Calculations on AuCuAl<sub>4</sub> [Cccm] with MACE-MPA-0 (machine-learned potential) yield a Hill-averaged shear modulus G<sub>H</sub> of 30.74 GPa, an E<sub>VRH</sub> of 84.34 GPa, an isotropic Poisson ratio (VRH) of 0.372, an aggregate compressional wave velocity V<sub>P</sub> of 4.909 km s⁻¹, an aggregate shear-wave velocity V<sub>S</sub> of 2.217 km s⁻¹ and a θ<sub>D</sub> from the mean sound velocity of 293.5 K.

Calculations on YAlO3 [R-3c] (+1.5% uniaxial strain along [0001]) with PET-OMat-S (machine-learned potential) yield a volume of 10.5 Å³/atom. As measured, unstrained YAlO3 (P63/mmc) has a volume of 12.34 Å³/atom (diffraction).

With LDA, we obtain for AuTlI4 [P21/c] (+0.5% biaxial strain in the (001) plane) a computed energy gap of 0.00 eV.

With LAK, we obtain for LaAg<sub>2</sub>In [Fm-3m] (+2.25% biaxial strain in the (110) plane, other dimensions held) a DOS within ~0.2 eV of E<sub>F</sub> of 0.351 states/eV per atom and an average band velocity magnitude at E<sub>F</sub> of 6.535 10⁵ m/s.

Calculations on Mg<sub>3</sub>SSe<sub>2</sub> [I-4m2] with MACE-MPA-0 (machine-learned potential) yield a frequency of the lowest Γ-point optical mode (negative values denote imaginary frequencies) of 74.34 cm-1.

Calculations on Y<sub>3</sub>LiAg<sub>2</sub>Mg<sub>3</sub> [Amm2] with PET-OMAD-S (machine-learned potential) yield a volume of 23.4 Å³/atom.

With PBE0@PBE, we obtain for ordered Ta<sub>1.5</sub>Nb<sub>0.5</sub>O<sub>5</sub> [Pm] a computed energy gap of 4.41 eV.

With revPBE, we obtain for Au<sub>2</sub>AlSn [P-6m2] (-0.75% uniaxial strain along [0001]) a computed energy gap of 0.00 eV.

Calculations on ordered In<sub>0.25</sub>Ga<sub>0.75</sub>Se [P3m1] with revPBE+D3(BJ) yield an average electron effective mass of 0.09 m0.

With PBEsol, we obtain for FePt<sub>2</sub>Ni<sub>9</sub> [P4/mmm] a magnetic moment per atom of 0.76 μB/atom.

Calculations on a nanosheet of GaTe (gallium telluride) with PBE yield a computed lowest direct bandgap of 1.375 eV.

With PET-OMat-S (machine-learned potential), we obtain for ZnMn3Te4 [P-3m1] a Hill-averaged shear modulus G<sub>H</sub> of 12.10 GPa, an E<sub>VRH</sub> of 32.89 GPa, an elastic constant C<sub>11</sub> of 63.88 GPa, an elastic constant C<sub>12</sub> of 32.12 GPa, an elastic constant C<sub>13</sub> of 28.78 GPa and an elastic constant C<sub>33</sub> of 48.58 GPa.

Calculations on ordered CdS<sub>0.875</sub>Se<sub>0.125</sub> [P2/m] with r2SCAN yield a computed energy gap of 0.44 eV.

Calculations on AuO<sub>2</sub> (gold dioxide) [I4<sub>1</sub>/amd] with PBEsol (remark: doubtful: it includes the strain energy of another functional's geometry) yield a relative energy E<sub>rel</sub> (reference: Cmcm structure) of 47.38 meV/atom.

With HSE06, we obtain for ordered Cd<sub>0.5</sub>Zn<sub>0.5</sub>O [P3m1] (+4.5% biaxial strain in the (0001) plane) a computed energy gap of 1.49 eV.

Calculations on ordered GaSe<sub>0.5</sub>S<sub>0.5</sub> [Pmn2<sub>1</sub>] with PBE yield a density ρ of 4.077 g/cm3, an average nearest-neighbor distance of 2.383 angstrom, a length of lattice vector a of 3.795 angstrom, a b of 5.789 angstrom, a length of lattice vector c of 9.286 angstrom and an avg. NN distance at the Ga site (4 neighbors) of 2.438 angstrom.

With r2SCAN, we obtain for Sr2TaSnO6 [P4/mmm] (at 5 GPa) a length of lattice vector a of 5.705 angstrom, a length of lattice vector c of 4.022 angstrom, a density ρ of 7.240 g/cm3 and an average nearest-neighbor distance of 2.178 angstrom.

Calculations on Cu<sub>6</sub>SeS<sub>5</sub> [P3m1] (+3% shear strain between [0001] and [1-100]) with WC yield a DOS within ~0.4 eV of E<sub>F</sub> of 0.311 states/eV per atom.

Calculations on Sn<sub>3</sub>PtSe<sub>8</sub> [C2/m] (+1% biaxial strain in the (001) plane) with LDA yield a computed lowest direct bandgap of 0.675 eV.

With PBE, we obtain for HfTa3O8 [R-3] (at 1.5 GPa) a volume of 10.9 Å³/atom.

With SevenNet-0+D3(BJ) (machine-learned potential), we obtain for Sb<sub>2</sub>CO<sub>5</sub> [Imm2] (at 1.5 GPa) a volume of 12.7 Å³/atom.

With PBEsol, we obtain for ordered Hf<sub>0.5</sub>Ti<sub>0.5</sub>Ge [Amm2] a volume of 16.9 Å³/atom.

With PBE, we obtain for ordered In<sub>0.25</sub>Al<sub>0.75</sub>Sb [Pm] an avg. NN distance at the Al site (4 neighbors) of 2.710 angstrom.

With PBEsol, we obtain for CoAg<sub>2</sub> [P-3m1] (remark: not the ground state) a magnetic moment per atom of 0.55 μB/atom.